DFT results

* monoclinic Ta<sub>3</sub>VO<sub>10</sub> (space group Pm), +3% biaxial strain in the (001) plane: r2SCAN lattice constant a 4.010 Å, lattice constant b 3.904 Å, lattice constant c 12.43 Å, density 6.434 g/cm³, mean distance to the nearest neighbour 1.841 Å, shortest distance from O to its first shell of neighbours 1.596 Å
* α-NiS (space group P63/mmc), +1% biaxial strain in the (0001) plane: PBEsol lattice constant a 3.440 Å, lattice constant c 5.029 Å, density 5.848 g/cm³, mean distance to the nearest neighbour 2.351 Å, shortest distance from S to its first shell of neighbours 2.351 Å, longest distance from S to its first shell of neighbours 2.351 Å; vs lab value: unstrained NiS (NiAs type, P63/mmc): density = 5.5 g/cm³; unstrained NiS (β, hexagonal, P63/mmc): a = 9.62 Å
* rhombohedral Li<sub>2</sub>MgSi<sub>2</sub>O<sub>6</sub> (space group R-3): PBE lattice constant a 5.061 Å, lattice constant c 15.65 Å, density 2.731 g/cm³, mean distance to the nearest neighbour 1.721 Å, shortest distance from Li to its first shell of neighbours 2.037 Å, longest distance from Li to its first shell of neighbours 2.037 Å
* cubic PbV<sub>2</sub>SnO<sub>6</sub> (space group Fm-3m): PBEsol lattice constant a 7.687 Å, density 7.659 g/cm³, mean distance to the nearest neighbour 2.081 Å
* SrCaNb2O6 (space group P4/mmm): PBEsol lattice constant a 4.001 Å, lattice constant c 8.000 Å, density 5.309 g/cm³, mean distance to the nearest neighbour 2.160 Å
* α-LiSiNO: PBEsol lattice constant a 5.197 Å, lattice constant b 6.368 Å, lattice constant c 4.750 Å, density 2.748 g/cm³, mean distance to the nearest neighbour 1.720 Å; vs lab value: a = 5.199, b = 6.389, c = 4.74 Å (on the paper's own axes)
* Ge1 I2 P1 Y1 (space group P-6m2, #187), at 6 GPa: r²SCAN+rVV10 lattice constant a 4.255 Å, lattice constant c 10.41 Å, density 4.543 g/cm³, mean distance to the nearest neighbour 2.830 Å, mean distance from the Ge site to its 6 nearest neighbours 3.078 Å
* orthorhombic ZrW<sub>3</sub>Si<sub>4</sub> (space group Pmm2), +1% uniaxial strain along [010]: PBEsol lattice constant a 3.079 Å, lattice constant b 7.736 Å, lattice constant c 5.147 Å, density 10.23 g/cm³, mean distance to the nearest neighbour 2.554 Å, shortest distance from W to its first shell of neighbours 2.493 Å
* trigonal CdZnSSe (space group P3m1): PBEsol lattice constant a 4.015 Å, lattice constant c 6.730 Å, density 5.105 g/cm³, mean distance to the nearest neighbour 2.441 Å
* hexagonal CdZn<sub>2</sub>O<sub>3</sub> (space group P6<sub>3</sub>mc): PBEsol lattice constant a 3.315 Å, lattice constant c 16.50 Å, density 6.159 g/cm³, mean distance to the nearest neighbour 1.990 Å, shortest distance from Zn to its first shell of neighbours 1.938 Å, longest distance from Zn to its first shell of neighbours 2.005 Å
* FeBiI (space group Pmn21), -1.5% uniaxial strain along [001]: PBEsol lattice constant a 3.754 Å, lattice constant b 5.856 Å, lattice constant c 6.421 Å, density 9.216 g/cm³, mean distance to the nearest neighbour 2.597 Å, shortest distance from Bi to its first shell of neighbours 2.599 Å
* Nb3Ni2Al7 (space group Fmmm): PBEsol lattice constant a 5.395 Å, lattice constant b 8.206 Å, lattice constant c 16.22 Å, density 5.411 g/cm³, mean distance to the nearest neighbour 2.657 Å
* hexagonal MoSnS<sub>2</sub>Te<sub>2</sub> (space group P-6m2), at 3 GPa: rev-vdW-DF2 lattice constant a 3.542 Å, lattice constant c 12.28 Å, density 6.649 g/cm³, mean distance to the nearest neighbour 2.669 Å, shortest distance from Mo to its first shell of neighbours 2.722 Å, longest distance from Mo to its first shell of neighbours 2.722 Å
* cubic V<sub>2</sub>Fe<sub>8</sub>Co<sub>13</sub>B<sub>6</sub> (space group Fm-3m): PBE lattice constant a 10.47 Å
* PtPdSi2 (space group Pmc21), +0.75% uniaxial strain along [010]: PBE lattice constant a 3.538 Å, lattice constant b 6.126 Å, lattice constant c 5.629 Å, density 9.737 g/cm³, mean distance to the nearest neighbour 2.449 Å, shortest distance from Si to its first shell of neighbours 2.429 Å
* orthorhombic WMo (space group Imma), started as Imma: PBEsol lattice constant a 3.140 Å, lattice constant b 4.445 Å, lattice constant c 8.892 Å, density 14.98 g/cm³, mean distance to the nearest neighbour 2.720 Å, shortest distance from W to another atom 2.720 Å
* HfZrGe2O8 (space group I-4): PBE lattice constant a 4.901 Å, lattice constant c 10.64 Å, density 7.054 g/cm³, mean distance to the nearest neighbour 1.853 Å, shortest distance from Hf to its first shell of neighbours 2.134 Å, longest distance from Hf to its first shell of neighbours 2.276 Å
* Ti<sub>2</sub>Sn<sub>2</sub>S<sub>7</sub>Se, free-standing 2D crystal, +3.2% uniaxial strain along a shortest lattice vector: PBEsol lattice constant a 6.468 Å, lattice constant b 6.899 Å, mean distance to the nearest neighbour 2.463 Å, height between the outermost atoms 3.013 Å, shortest distance from Ti to its first shell of neighbours 2.366 Å, longest distance from Ti to its first shell of neighbours 2.634 Å
* cubic perovskite strontium titanium trioxide, +0.8% uniaxial strain along [111]: PBEsol lattice constant a 3.898 Å, density 5.143 g/cm³, mean distance to the nearest neighbour 2.109 Å, shortest distance from O to its first shell of neighbours 1.949 Å, longest distance from O to its first shell of neighbours 1.949 Å, mean transverse strain -0.194 %; vs lab value: unstrained SrTiO3 (cubic, Pm-3m): density = 5.1 g/cm³ (298 K); unstrained SrTiO3 (perovskite, Pm-3m): a = 3.89 Å (cubic or pseudocubic perovskite cell; oxygen content given as 3-x)
* tetragonal Nb<sub>2</sub>MoRu<sub>9</sub> (space group P4/mmm), -1.5% biaxial strain in the (110) plane: r2SCAN lattice constant a 3.847 Å, lattice constant c 11.43 Å, density 11.69 g/cm³, mean distance to the nearest neighbour 2.679 Å, shortest distance from Mo to its first shell of neighbours 2.672 Å, longest distance from Mo to its first shell of neighbours 2.755 Å
* orthorhombic W<sub>3</sub>MoO<sub>12</sub> (space group Pmm2), -4.5% biaxial strain in the (001) plane: PBEsol lattice constant a 5.080 Å, lattice constant b 10.17 Å, lattice constant c 4.226 Å, density 6.388 g/cm³, mean distance to the nearest neighbour 1.789 Å, shortest distance from Mo to its first shell of neighbours 1.699 Å
* rhombohedral ScBi<sub>2</sub>FeO<sub>6</sub> (space group R3): PBEsol (remark: not the ground state) lattice constant a 5.641 Å, lattice constant c 14.07 Å, density 7.899 g/cm³, mean distance to the nearest neighbour 2.055 Å, shortest distance from Fe to its first shell of neighbours 1.952 Å, longest distance from Fe to its first shell of neighbours 2.144 Å
* orthorhombic W<sub>3</sub>MoSe<sub>6</sub>Te<sub>2</sub> (space group Pmm2): PBE+D3(BJ) lattice constant a 3.336 Å, lattice constant b 13.09 Å, lattice constant c 5.769 Å, density 9.074 g/cm³, mean distance to the nearest neighbour 2.565 Å, shortest distance from W to its first shell of neighbours 2.530 Å
* orthorhombic Mn<sub>3</sub>Fe<sub>9</sub>Co<sub>4</sub> (space group Pmmm), -0.75% uniaxial strain along [001]: PBE lattice constant a 5.682 Å, lattice constant b 5.684 Å, lattice constant c 5.636 Å, density 8.238 g/cm³, mean distance to the nearest neighbour 2.452 Å, shortest distance from Co to its first shell of neighbours 2.454 Å